DFT results

| formula | symmetry | system | expt. | method | result |
|---|---|---|---|---|---|
| ordered Sb2Te2.5Se0.5 | P1 | tellurium-site bismuth (site 2 of 5), 1 in every 20 substituted | - | DFT-PBEsol | lattice constant a 4.229 Å; lattice constant b 7.320 Å; lattice constant c 10.18 Å; mean distance from the doped site to its 3 nearest neighbours 3.055 Å; change in volume per atom -0.324 % |
| ordered Hf0.5Ti0.5O2 | C2/m | - | Hf0.5Ti0.5O2 (Pbcn): density = 7.21 g/cm³ | DFT-PBEsol | lattice constant a 10.75 Å; lattice constant b 3.878 Å; lattice constant c 7.740 Å; density 6.408 g/cm³; mean distance to the nearest neighbour 1.960 Å; β of the conventional cell 111.2 ° |
| Ca2Cu6P5 | I4/mmm | phosphorus-site tellurium (site 1 of 3), Te doping level: 10% | - | DFT-r2SCAN | lattice constant a 3.940 Å; lattice constant c 27.05 Å; mean distance from the doped site to its 5 nearest neighbours 2.768 Å; change in volume per atom 7.841 % |
| ordered Cd0.5Zn0.5S | P-4m2 | - | - | DFT-r2SCAN | lattice constant a 3.956 Å; lattice constant c 5.705 Å |
| SnSi2Ge3 | Imm2 | - | - | DFT-PBEsol | lattice constant a 4.048 Å; lattice constant b 12.14 Å; lattice constant c 5.739 Å; density 4.625 g/cm³; mean distance to the nearest neighbour 2.436 Å; shortest distance between two atoms other than H 2.402 Å |
| PtHg4 | Im-3m | - | a = 6.186 Å (diffraction) | DFT-r2SCAN | lattice constant a 6.306 Å |
| Zn2SiGeAs4 | I-4 | silicon-site aluminum, 1 in every 4 substituted | - | DFT-r2SCAN | lattice constant a 5.627 Å; lattice constant c 11.17 Å; mean distance from the doped site to its 4 nearest neighbours 2.436 Å; change in volume per atom 0.543 % |
| TiMoSi4 | F222 | molybdenum-site niobium, 1 in every 6 substituted | - | DFT-PBEsol | lattice constant a 4.669 Å; lattice constant b 8.178 Å; lattice constant c 8.536 Å; mean distance from the doped site to its 10 nearest neighbours 2.664 Å; change in volume per atom 0.705 % |
| AgCuBr2 | P3m1 | - | - | DFT-PBE | lattice constant a 4.173 Å; lattice constant c 7.154 Å; density 5.097 g/cm³; mean distance to the nearest neighbour 2.533 Å; shortest distance between two atoms 2.464 Å |
| Ge5Si7 | P3m1 | - | - | DFT-PBE | lattice constant a 3.953 Å; lattice constant c 19.35 Å |
| InCrO3 | R3c | chromium-site cobalt, 1 in every 8 substituted | - | DFT-PBEsol | lattice constant a 5.247 Å; lattice constant c 13.55 Å; mean distance from the doped site to its 6 nearest neighbours 1.960 Å; change in volume per atom -0.986 % |
| Y2ScInN4 | I-4m2 | C substituting for N (next to 1 In, 2 Sc and 3 Y), 1 in 16 | - | DFT-PBE | lattice constant a 4.812 Å; lattice constant c 9.453 Å; mean distance from the doped site to its 6 nearest neighbours 2.403 Å; change in volume per atom 0.679 % |
| beta-K2SO4-type Ba2SiO4 | - | silicon-site tin, 1 in every 4 substituted | - | DFT-PBEsol | lattice constant a 7.544 Å; lattice constant b 5.888 Å; lattice constant c 10.36 Å; mean distance from the doped site to its 4 nearest neighbours 1.946 Å; change in volume per atom 5.181 % |
| Hf3Co2Si3 | Cmcm | hafnium-site titanium (15-fold site), Ti doping level: 16.7% | - | DFT-r2SCAN | lattice constant a 3.805 Å; lattice constant b 9.829 Å; lattice constant c 12.60 Å; mean distance from the doped site to its 15 nearest neighbours 2.998 Å; change in volume per atom -1.532 % |
| 2H-WSSe | - | - | - | PBE+D3(BJ) | lattice constant a 3.215 Å; lattice constant c 12.44 Å; density 8.796 g/cm³; mean distance to the nearest neighbour 2.451 Å; mean spacing of the layers 6.218 Å |
| HgBrI | P-4m2 | - | - | PBE+D3(BJ) | lattice constant a 4.333 Å; lattice constant c 11.68 Å |
| MgMn4O6 | P-1 | - | - | DFT-PBEsol | lattice constant a 4.962 Å; lattice constant b 5.254 Å; lattice constant c 5.680 Å |
| CoNiSi4 | P4/mmm | - | - | DFT-PBE | lattice constant a 3.805 Å; lattice constant c 5.385 Å |
| ZrTiS4 | P-3m1 | - | - | PBE+D3(BJ) | lattice constant a 3.510 Å; lattice constant c 11.24 Å |
| ZrPtSSe3 | P3m1 | sulfur-site nitrogen, 1 in every 4 substituted | - | rev-vdW-DF2 | lattice constant a 3.675 Å; lattice constant c 11.13 Å; mean distance from the doped site to its 3 nearest neighbours 2.169 Å; change in volume per atom -2.347 % |
| CsCl-type BeCo | - | - | a = 2.606 Å (CsCl type) | DFT-PBE | lattice constant a 2.591 Å |
| TiAl3 | C2/m | - | - | DFT-r2SCAN | lattice constant a 9.542 Å; lattice constant b 2.850 Å; lattice constant c 9.605 Å |
| Y2ScGaN4 | R-3m | yttrium-site aluminum, 1 in every 8 substituted | - | DFT-r2SCAN | lattice constant a 3.327 Å; lattice constant c 31.76 Å; mean distance from the doped site to its 6 nearest neighbours 2.206 Å; change in volume per atom 0.257 % |
| ordered CoGe0.25Si0.75 | R3 | cobalt-site zinc (next to 6 Co, 1 Ge and 6 Si), 1 in every 16 substituted | - | DFT-PBEsol | lattice constant a 6.300 Å; lattice constant c 7.794 Å; mean distance from the doped site to its 13 nearest neighbours 2.596 Å; change in volume per atom 1.741 % |
| coesite (SiO2) | - | silicon-site gallium (site 2 of 2), 1 in every 8 substituted | - | DFT-PBEsol | lattice constant a 7.361 Å; lattice constant b 12.70 Å; lattice constant c 7.333 Å; mean distance from the doped site to its 4 nearest neighbours 1.812 Å; change in volume per atom 5.616 % |
| LaH2F | P6/mmm | - | - | DFT-PBEsol | lattice constant a 4.138 Å; lattice constant c 4.610 Å |
| 1T-TiS2 | P-3m1 | with +1.5% equibiaxial strain applied parallel to (0001) | unstrained TiS2 (C6 (CdI2 type), P-3m1): a = 3.407, c = 5.695 Å (298 K, near-stoichiometric, slightly Ti-rich) | PBE+D3(BJ) | lattice constant a 3.412 Å; lattice constant c 5.477 Å |
| TaAlB4 | Pmmm | Ga substituting for Al, 1 in 4 | - | DFT-PBE | lattice constant a 3.037 Å; lattice constant b 3.374 Å; lattice constant c 5.277 Å; mean distance from the doped site to its 12 nearest neighbours 2.480 Å; change in volume per atom 1.610 % |
| Cu2ZnSnS4 | I-4 | Pd substituting for Cu (site 1 of 2), under +2% of biaxial strain in the (001) plane, 1 in 8 | - | DFT-PBEsol | lattice constant a 5.490 Å; lattice constant c 10.54 Å; mean distance from the doped site to its 4 nearest neighbours 2.365 Å; change in volume per atom 0.768 % |
| Hf3ZrCN3 | R3m | - | - | DFT-PBE | lattice constant a 3.240 Å; lattice constant c 31.75 Å |
| Tl2Ga2Se3Te | P3m1 | thallium-site magnesium (next to 3 Te and 1 Tl), Mg doping level: 12.5% | - | PBE+D3(BJ) | lattice constant a 3.971 Å; lattice constant c 16.47 Å; mean distance from the doped site to its 4 nearest neighbours 2.723 Å; change in volume per atom -1.539 % |
| CdIn2S4 | I41/amd | - | - | DFT-PBE | lattice constant a 7.793 Å; lattice constant c 11.01 Å |